## cubic Sr2AgAl (Fm-3m), at the lattice parameters of Sr2AgZn
DFT-HSE06 results
computed E_g: 0.00 eV

## orthorhombic TiO2 (Pna2_1), +2% [010] uniaxial strain, lateral dimensions fixed
HISS results
computed E_g: 5.64 eV
observed: unstrained TiO2 (phase not stated): band gap 3.0 eV (298 K)

## monoclinic TlNbOBr4 (C2), at 2 GPa
r2SCAN+rVV10 results
computed E_g: 1.10 eV

## orthorhombic IrCoGeSi (Pmn2_1)
DFT-HSE06 results
computed E_g: 0.00 eV

## tetragonal InGaN2 (I-42d)
DFT (LDA) results
computed E_g: 0.43 eV
observed: In0.5Ga0.5N (alloy, wurtzite, P63mc): band gap 1.75 eV (film, 295 K, optical absorption)

## monoclinic CsRbH2S2 (Pm), +1.5% (100) biaxial strain
DFT-PBEsol results
computed E_g: 2.99 eV

## monoclinic PbCd3Se2S2 (C2)
B3LYP results
computed E_g: 2.61 eV

## orthorhombic Sr2Ni2Si5Ge (Amm2)
HSE12s results
computed E_g: 0.00 eV